DFT results

monoclinic SnSi2O6 in No. 5, +2% uniaxial strain along [100]; DFT (LDA); lattice parameter a: 9.216 Å; lattice parameter b: 4.746 Å; unit-cell edge length c: 5.570 Å; crystal density: 3.693 g/cm^3; mean NN distance: 1.654 Å; shortest Si–X distance (X in the first shell): 1.614 Å
orthorhombic Ba3ZrTi2O9 in No. 35, +1.6% biaxial strain in the (100) plane; DFT-PBEsol; lattice parameter a: 5.647 Å; lattice parameter b: 17.37 Å; unit-cell edge length c: 4.225 Å; crystal density: 5.953 g/cm^3; mean NN distance: 2.118 Å; shortest Ba–X distance (X in the first shell): 2.813 Å
tetragonal BaSr2Nb3O9 in No. 123; DFT-r2SCAN; lattice parameter a: 4.052 Å; unit-cell edge length c: 12.21 Å; crystal density: 6.088 g/cm^3; mean NN distance: 2.190 Å; shortest Ba–X distance (X in the first shell): 2.865 Å; longest center-to-vertex distance in the Ba coordination polyhedron: 2.919 Å
tetragonal WMoO6 in No. 129, -0.5% biaxial strain in the (110) plane; DFT-PBEsol; lattice parameter a: 5.277 Å; unit-cell edge length c: 7.938 Å; crystal density: 5.645 g/cm^3; mean NN distance: 1.803 Å; shortest W–X distance (X in the first shell): 1.739 Å; longest center-to-vertex distance in the W coordination polyhedron: 1.900 Å
rhombohedral CSi3 in No. 160, -2.4% biaxial strain in the (0001) plane; DFT-PBE; lattice parameter a: 3.324 Å; unit-cell edge length c: 18.08 Å; crystal density: 2.773 g/cm^3; mean NN distance: 2.024 Å; shortest Si–X distance (X in the first shell): 1.919 Å; longest center-to-vertex distance in the Si coordination polyhedron: 2.356 Å
monoclinic Ti7NbN8 in No. 12, -1% uniaxial strain along [100]; DFT-PBEsol; lattice parameter a: 19.44 Å; lattice parameter b: 2.993 Å; unit-cell edge length c: 5.195 Å; crystal density: 5.957 g/cm^3; mean NN distance: 2.096 Å; shortest N–X distance (X in the first shell): 2.073 Å
hexagonal Mg3Ir in No. 194; DFT-PBEsol; lattice parameter a: 4.540 Å; unit-cell edge length c: 8.202 Å; crystal density: 6.014 g/cm^3; mean NN distance: 2.655 Å; shortest Mg–X distance (X in the first shell): 2.621 Å; longest center-to-vertex distance in the Mg coordination polyhedron: 2.977 Å [observed: a = 4.549, c = 8.229 Å (diffraction)]
monoclinic BiSb3SeTe5 in No. 8, -4.5% biaxial strain in the (100) plane; PBE+D3(BJ); lattice parameter a: 20.92 Å; lattice parameter b: 4.065 Å; unit-cell edge length c: 7.039 Å; crystal density: 7.210 g/cm^3; mean NN distance: 2.971 Å; shortest Bi–X distance (X in the first shell): 3.028 Å
SnGeSeTe in Pmn21, -3% biaxial strain in the (010) plane; rev-vdW-DF2; lattice parameter a: 4.076 Å; lattice parameter b: 12.01 Å; unit-cell edge length c: 4.337 Å; crystal density: 6.224 g/cm^3; mean NN distance: 2.768 Å; shortest Sn–X distance (X in the first shell): 2.761 Å
tetragonal SnSi3Ge4 in No. 115, +1.6% uniaxial strain along [001]; DFT-PBE; lattice parameter a: 4.044 Å; unit-cell edge length c: 11.70 Å; crystal density: 4.284 g/cm^3; mean NN distance: 2.473 Å; shortest Ge–X distance (X in the first shell): 2.446 Å; longest center-to-vertex distance in the Ge coordination polyhedron: 2.629 Å
CdZnSSe in P3m1; DFT-r2SCAN; lattice parameter a: 4.059 Å; unit-cell edge length c: 13.47 Å; crystal density: 4.990 g/cm^3; mean NN distance: 2.454 Å
rhombohedral InB3N4 in No. 160, at 3 GPa; DFT-PBE; lattice parameter a: 2.780 Å; unit-cell edge length c: 28.63 Å; crystal density: 5.285 g/cm^3; mean NN distance: 1.596 Å